Simulation summary

rVV10 gives rocksalt CeN a computed E_gap of 0.0 eV. Experimentally, it has a band gap of 0 eV (a metal, no gap).
revPBE+D3 gives delta-NaAsSe2 (remark: it relaxed far from the starting structure) a computed E_gap of 0.9 eV. Experimentally, NaAsSe2 (Pc) has a band gap of 1.75 eV (powder, optical absorption edge).
PBE0 gives rhombohedral Tl2O (R-3m) a computed E_gap of 1.7 eV.
HISS predicts that orthorhombic perovskite LaGaO3 (r²SCAN-relaxed geometry) has a computed E_gap of 6.5 eV. Experiment gives LaGaO3 (Pnma) a band gap of 4.4 eV.
r²SCANh gives monoclinic BaSnS2 (P2_1/c) a computed E_gap of 2.5 eV. Experiment gives it a band gap of 2.4 eV (monoclinic).
PBE0 gives chalcopyrite-type ZnSnP2 a computed E_gap of 2.3 eV. Experimentally, it has a band gap of 1.45 eV (298 K).
LDA predicts that orthorhombic KFeO2 (Pbca) has a computed E_gap of 1.3 eV.
DD-r²SCANH predicts that orthorhombic CsTmCdTe3 (Cmcm) (geometry from r2SCAN plus rVV10 nonlocal correlation) (remark: 4f levels left out) has a computed E_gap of 2.7 eV. In experiments on it, the band gap is 2.01 eV (orthorhombic).
r²SCANh gives orthorhombic EuCdGeSe4 (Ama2) a computed E_gap of 1.1 eV. In experiments on EuCdGeSe4 (Ama2), the band gap is 2.25 eV.
evGW0 gives calciotantite (CaTa4O11) (r²SCAN-relaxed geometry) a computed E_gap of 5.7 eV. In experiments on it, the band gap is 4.4 eV (powder).
HSE06+D3 predicts that Na2SO3 (P-3) has a computed E_gap of 6.5 eV.
BEEF-vdW predicts that rhombohedral NaLuS2 (R-3m) has a computed E_gap of 2.5 eV.
HLE17 gives black orthorhombic CsPbI3 (geometry from r2SCAN plus rVV10 nonlocal correlation) a computed E_gap of 2.5 eV.
CAM-B3LYP gives Ag3CuS2 (I41/amd) (on the r2SCAN structure) a computed E_gap of 3.5 eV. As measured, it has an optical gap of 1.05 eV (at room temperature, by diffuse reflectance, on a powder).
HSE06, corrected for spin-orbit coupling gives half-Heusler HfCoSb (F-43m) a computed E_gap of 1.5 eV.
BEEF-vdW gives orthorhombic PbVO3Cl (Pnma) a computed E_gap of 2.3 eV. When it is measured, the band gap is 2.25 eV (powder, diffuse reflectance).
r²SCAN0 predicts that CsErZnSe3 (Cmcm) (remark: 4f levels left out) has a computed E_gap of 4.1 eV. In the lab, CsErZnSe3 (Cmcm) shows an optical gap of 2.56 eV (for the face normal to the 10.9 Å axis, at an unstated temperature, by optical absorption, on a single crystal).
HSEsol predicts that trigonal CoBr2 (P-3m1) has a computed E_gap of 3.4 eV. When CoBr2 (P-3m1) is measured, the band gap is 3.0 eV (film, 1 layer, scanning tunnelling spectroscopy).
LAK predicts that cubic NdB6 (Pm-3m) (remark: 4f levels left out) has a computed E_gap of 0.0 eV.
r²SCAN0 gives paraelectric SbSI (Pnma) a computed E_gap of 3.2 eV. As measured, SbSI (Pnma) has a band gap of 1.9 eV (powder, room-temperature diffuse reflectance).
PBE0 predicts that orthorhombic Cs2Sb (Pnma) (geometry from r2SCAN plus rVV10 nonlocal correlation) has a computed E_gap of 1.5 eV.
vdW-DF2 predicts that cubic SiI4 (Pa-3) has a computed E_gap of 2.2 eV.
PBE0 predicts that monoclinic PbSiO3 (P2/c) has a computed E_gap of 5.0 eV.
optB86b-vdW predicts that cubic perovskite KCoF3 has a computed E_gap of 0.5 eV.